Within hybrid DFT (HSE06), Mg3Y2CuAu [No. 38] is found to have a theoretical band gap of 0.00 eV.

Within DFT (LDA), the (110) facet of LaYAgAl [No. 99] (7.6 Å film) is found to have a work function of 3.39 eV.

Zr6BiSb2O6 [Fmmm] was studied in DFT (r2SCAN), where its density of states within about 0.4 eV of the Fermi level equals 0.281 states/eV per atom and its energy of mixing from Zr2BiO2 and Zr2SbO2 in the I4/mmm structure equals 0.953 meV/atom.

Within PBEsol+DMFT, PdPt3Si4 [No. 6] is found to have a largest lasting moment of a d shell in the paramagnet of 0.011 μB, a largest instantaneous moment of a d shell of 0.775 μB and a mass enhancement of the quasiparticles of 1.003.

Within rVV10, TaWS4 [No. 59] (remark: without LO-TO splitting) is found to have a highest zone-center phonon frequency of 387 cm-1.

Within DFT (r2SCAN), the (010) facet of Rb2CaZn2S4 [No. 12] (5.9 Å film) is found to have an ionization energy of 3.71 eV.

ZrRhGe [No. 62] was studied in DFT (LDA), where its density of states within about 0.4 eV of the Fermi level equals 0.645 states/eV per atom.

Within HSEsol, cubic magnesium nitride is found to have a theoretical widest gap near the Fermi level of 2.748 eV and a theoretical gap between filled and empty levels of 2.748 eV. Measurements on it find a band gap of 2.8 eV.

Within hybrid DFT (HSE06), the V_Pt⁰ defect in a sheet of MnPt2Se6 (27-atom cell) (remark: doubtful) is found to have an electron affinity of 4.95 eV.

TbCuSb2 [No. 129] was studied in DFT (r2SCAN), where its net magnetic moment equals 1.47 μB/atom.

Within rev-vdW-DF2, Nb3Mo3PtAl [No. 146] is found to have a density of states within about 0.4 eV of the Fermi level of 1.054 states/eV per atom.

Within DFT (r2SCAN), the Ru_Rh defect (next to 8 Mg and 4 Rh) in Mg2WRh3 [No. 123] (1 in 12) is found to have a lattice constant a of 2.919 Å, a lattice constant c of 10.37 Å, a mean distance from the doped site to its 12 nearest neighbours of 2.752 Å and a change in volume per atom of 0.259 %.

Within DD-RSH-CAM, the Hg_i⁰ defect in CsHgAlF6 [No. 149] (27-atom cell) is found to have a theoretical widest gap near the Fermi level of 6.279 eV and a theoretical gap between filled and empty levels of 6.279 eV.

Within DFT (LDA), P substituting for N (site 2 of 2) in Ta2N [P-31m] (1 in 9) is found to have a density of states within about 0.4 eV of the Fermi level of 0.408 states/eV per atom.

Within DFT (PBEsol), FePtCuNi2 [No. 6] is found to have a formation energy of 0.04 eV/atom.

Within PET-OMat-S (machine-learned potential), the V_Ru⁰ defect in RuNi2Cu [No. 187] (36-atom cell, from the pure elements) is found to have a formation energy of 1.23 eV.

SrAu3Ga4 [No. 123] was studied in DFT (PBEsol), where its volume equals 20.3 Å³/atom.

Within r²SCAN+D3(BJ), PtTa2Se6 [No. 12] is found to have a density of states within about 0.2 eV of the Fermi level of 0.153 states/eV per atom.

Cs2P3 [Fmmm] was studied in PET-OMat-S (machine-learned potential), where its volume equals 37.6 Å³/atom. In experiments on it, the volume is 35.29 Å³/atom (diffraction).

Within HISS, the O_i⁰ defect in Ti2InS [No. 160] (28-atom cell) is found to have a density of states within about 0.4 eV of the Fermi level of 0.479 states/eV per atom.

Within hybrid DFT (HSE06), Sr7H12Cl2 [No. 174] is found to have a theoretical widest gap near the Fermi level of 4.968 eV and a theoretical gap between filled and empty levels of 4.968 eV.

Mg2La3Al7 [No. 166] was studied in TASK, where its density of states within about 0.4 eV of the Fermi level equals 0.356 states/eV per atom.

The (100) facet of Sc2Pt5Zn [No. 55] (5.6 Å film) was studied in DFT (PBEsol), where its work function equals 3.98 eV.

Within hybrid DFT (HSE06), Ga4AlSb5 [No. 82] is found to have a theoretical smallest direct gap of 1.121 eV and a hole mass (harmonic mean over directions) of 0.115 m_e. Measurements on Al0.2Ga0.8Sb (alloy, F-43m) find a band gap of 0.94 eV (300 K, cast ingot, p-type 8.6e17 to 2.8e18 cm-3, optical).